Computed values

With r²SCAN, we obtain for Ca3NBr3 (P21/m) a volume of 24.9 Å³ per atom.
With r²SCAN+U, we obtain for Ca3Fe2Si4O14 (P21/c) a volume of 12.3 Å³ per atom.
With r²SCAN+rVV10, we obtain for Mg4HgSe5 (R3m) a volume of 26.6 Å³ per atom.
With GGA-PBEsol, we obtain for trigonal La3S2Te (P-3m1) a volume of 27.0 Å³ per atom.
Calculations on BaMg5Ag2 (Immm) with r²SCAN yield a volume of 25.7 Å³ per atom.
With r²SCAN+rVV10, we obtain for orthorhombic Nb3Rh7 (Cmmm) a volume of 14.6 Å³ per atom.
Calculations on Y3NiTe (C2/m) with r²SCAN yield a volume of 26.1 Å³ per atom.
Calculations on Heusler Ag2InY with r²SCAN+rVV10 yield a volume of 20.7 Å³ per atom. Experiment gives it a volume of 20.66 Å³/atom (diffraction).
With r²SCAN+rVV10, we obtain for trigonal CdO6PdTe (P-31c) a volume of 12.2 Å³ per atom.
Calculations on monoclinic Mo3Si4Y2 (P21/c) with r²SCAN yield a volume of 16.8 Å³ per atom.
Calculations on orthorhombic Ca3IrZn2 (Pnma) with GGA-PBEsol yield a volume of 24.7 Å³ per atom.
With r²SCANh, we obtain for eta2-AlCu a volume of 13.7 Å³ per atom. As measured, it has a volume of 14.03 Å³/atom (diffraction).
With HSE06+D3, we obtain for triclinic ZnSnC8O8N12H20Cl4 (P-1) a volume of 10.8 Å³ per atom.
Calculations on orthorhombic DyO4Rb5 (Pmmn) with r²SCAN yield a volume of 25.1 Å³ per atom.
Calculations on monoclinic GaInO3 with r²SCAN yield a volume of 12.3 Å³ per atom. Measurements on GaInO3 (P63/mmc) find a volume of 11.42 Å³/atom (diffraction).
Calculations on chalcopyrite AgGaSe2 (I-42d) (no spin) with r²SCAN+rVV10 yield a volume of 24.5 Å³ per atom. As measured, AgGaSe2 (I-42d) has a volume of 24.26 Å³/atom (diffraction).
With r²SCAN+rVV10, we obtain for rhombohedral BaN2Th (R-3m) a volume of 19.7 Å³ per atom.
With GGA-PBEsol, we obtain for Nb3B2 (P4/mbm) a volume of 12.4 Å³ per atom.
With r²SCAN+rVV10, we obtain for orthorhombic La3Ni2Sn3 (Cmcm) a volume of 24.8 Å³ per atom.
Calculations on beta-Si3N4 (P63/m) with r²SCAN yield a volume of 10.4 Å³ per atom. When it is measured, the volume is 10.39 Å³/atom (200 K, diffraction).
With r²SCAN, we obtain for tetragonal CdN4Zr3 (I4/mmm) a volume of 12.4 Å³ per atom.
With rev-vdW-DF2, we obtain for trigonal Se2Si (P-3m1) a volume of 21.7 Å³ per atom. As measured, Se2Si (Ibam) has a volume of 28.28 Å³/atom (diffraction).
Calculations on sarcopside Fe3(PO4)2 (P21/c) with r²SCAN+U yield a volume of 11.7 Å³ per atom. Experimentally, it has a volume of 11.52 Å³/atom (60 K, diffraction).
With r²SCAN, we obtain for orthorhombic Al4Mn3Ru (Pmma) a volume of 13.7 Å³ per atom.